DFT results

According to r²SCAN+rVV10, zirconium molybdate [C2/m, No. 12] has a volume per atom of 14.3 A^3/atom. In experiments on ZrMo2O8 (C2/c), the volume is 13.00 Å³/atom (diffraction).

At the DFT-r2SCAN level, NaTi3N4 [C2/m, No. 12] shows a volume per atom of 9.9 A^3/atom.

According to DFT-r2SCAN, lithium cyanamide [P63/mmc, No. 194] has a ρ of 1.70 g cm⁻³, an energy above the lowest-energy combination of other phases of 15 meV per atom and an atomisation energy per atom of 4.82 eV atom⁻¹. In the lab, Li2CN2 (tetragonal, I4/mmm) shows a density of 1.51 g/cm³.

According to r²SCAN+U, Cs2CrCl6 [Fm-3m] has a heat of formation of -1.67 eV atom⁻¹.

According to DFT-r2SCAN, CaHfMoH6 [F-43m] has a volume per atom of 9.2 A^3/atom.

At the DFT-r2SCAN level, NaPd2In [I4/mmm, No. 139] shows a r2SCAN full-QHA average linear CTE at 300 K of 22.4 ppm/°C, a fraction of the positive contribution to thermal expansion canceled by modes with negative Grüneisen parameters at 300 K (r2SCAN) of 0.0 % and an Eα² at 300 K (Young's modulus E, mean linear CTE α from r2SCAN) of 35.8 J/(m³ K²).

At the an independent-particle absorption spectrum (r²SCAN+rVV10, shifted to HSE06's gap) level, CsK4LiSb2 [P63/mmc] shows a maximum theoretical power conversion efficiency (PCE) of a solar absorber layer 50 nm thick of 15.3 %, a birefringence at 589 nm of 0.566, a refractive index n (λ = 589 nm) of 3.22 and a theoretical blueshift of the optical absorption onset from the electronic band gap of 0.21 eV.

At the PBEsol with the coupling to phonons level, La3Pd2Al7 [R-3m, No. 166] shows a Sommerfeld coefficient of 20.26 mJ/(mol K²).

According to DD-RSH-CAM with spin-orbit coupling, scandium oxyiodide [C2/m, No. 12] has a theoretical excess of the smallest direct bandgap over the fundamental bandgap at the DD-RSH-CAM level of 0.44 eV.

At the DFT-r2SCAN level, SrNiInSn3 [Cmcm, No. 63] shows a heat of formation of -0.33 eV atom⁻¹.

At the harmonic phonons (r²SCAN+U, with PBEsol+U's Born charges) level, LiCo2AlO4 [Pmn21, No. 31] shows a 1D u_rms(Li) at 0 K (r2SCAN+U) of 0.0801 Å and an average Li force constant from r2SCAN with a Hubbard U correction of 71 N/m.

At the r²SCAN+rVV10, averaged at 300 K level, SrThN2 [R-3m, No. 166] shows an average effective mass of holes of 0.88 m_e.

According to DFT-r2SCAN, LiCoF4 [Cmmm] has a theoretical band-gap energy of 1.47 eV.

According to PBE, for the best-conducting or the mean polarisation, Pd2Sn [P63/mmc, No. 194] (wavelength: 633, thickness: 10) has a lowest plasmon energy for the most conductive or the average polarisation of 11.70 eV.

At the DFT-r2SCAN level, Ca2Pd2Pt2As3 [I-4m2, No. 119] shows a ρ of 8.49 g cm⁻³, an energy above the lowest-energy combination of other phases of 5 meV per atom, an atomisation energy per atom of 4.50 eV atom⁻¹ and a density of states at the Fermi energy of 0.36 per eV per atom.

According to r²SCAN+rVV10, KZrSe2 [P63/mmc, No. 194] has an intermediate plasma frequency ωp normalized to the smallest ωp of 10.0.

According to DFT-r2SCAN, LaNiRh2B2 [Cmmm, No. 65] has a heat of formation of -0.62 eV atom⁻¹.

At the r²SCAN+rVV10 level, Tl2PdAs2Se6 [P-3, No. 147] shows a volume per atom of 26.0 A^3/atom.

According to DFT-r2SCAN, K2Ca4USi4O16 [P-1, No. 2] has a ρ of 3.59 g cm⁻³, an energy above the lowest-energy combination of other phases of 3 meV per atom and an atomisation energy per atom of 6.12 eV atom⁻¹.

According to DFT-r2SCAN, calcium carbonate [R3m, No. 160] has a heat of formation of -2.38 eV atom⁻¹. In the lab, CaCO3 (trigonal, R-3c) shows a formation enthalpy of -1207 kJ/mol, or -2.502 eV/atom.

At the DFT-r2SCAN level, Nb2FeH2 [I4/mmm, No. 139] shows a total magnetic moment per atom of 0.00 μ_B/atom.

According to r²SCAN, of the electrons alone, at long wavelengths, Li2MgBr4 [Pc, No. 7] has a n of 1.635 and a birefringence δ of 0.013.

According to strained cells' levels (r²SCAN, without spin-orbit coupling), AlPN2 [Cc] (temperature: 300, bands: hse06, carriers: holes, doping: 19) has a valence-band deformation potential of 2.9 eV.

At the r²SCAN+rVV10 level, Cs2TiGe3O9 [R32] shows a heat of formation of -2.25 eV atom⁻¹.

According to DFT-r2SCAN, bismuth arsenate [I41/amd, No. 141] has an effective hole mass mh* along the direction of largest mass of 5.53 m_e, an energy separation to the next band at the valence band maximum of 0.39 eV, a minimum energy separation to the next conduction band for states near the CBM of 0.00 eV, a minimum splitting between the top two valence bands near the VBM of 0.00 eV, an absolute CBM offset between spin channels of 0.00 eV and a splitting between the spin-up and spin-down valence band maxima of 0.00 eV.

According to DFT-r2SCAN, Ca2Ga2As2S [P-3m1, No. 164] has a ρ of 4.15 g cm⁻³, an energy above the lowest-energy combination of other phases of 2 meV per atom and an atomisation energy per atom of 3.90 eV atom⁻¹.

At the r²SCAN+rVV10 level, PtGa2Te4 [I4/m, No. 87] (remark: without LO-TO splitting) shows an ω_max(Γ) of 236 cm-1.

According to r²SCAN, averaged at 300 K, zinc gallate [Pbam, No. 55] has an average effective mass of holes of 1.495 m_e.

At the r²SCAN+rVV10 level, sodium thioantimonate [I-43m, No. 217] shows a ρ of 2.94 g cm⁻³, an energy above the lowest-energy combination of other phases of -15 meV per atom and an atomisation energy per atom of 3.25 eV atom⁻¹.

According to r²SCAN+rVV10, BiBr2Cl [C2/m, No. 12] has a volume per atom of 34.1 A^3/atom.

At the isotropic Eliashberg theory in PBEsol level, dicalcium nitride [R-3m, No. 166] shows a Tc (isotropic Migdal–Eliashberg) of 0.0 K.

At the DFT-r2SCAN level, ScAl(PO4)2 [I-4m2] shows a total magnetic moment per atom of 0.00 μ_B/atom.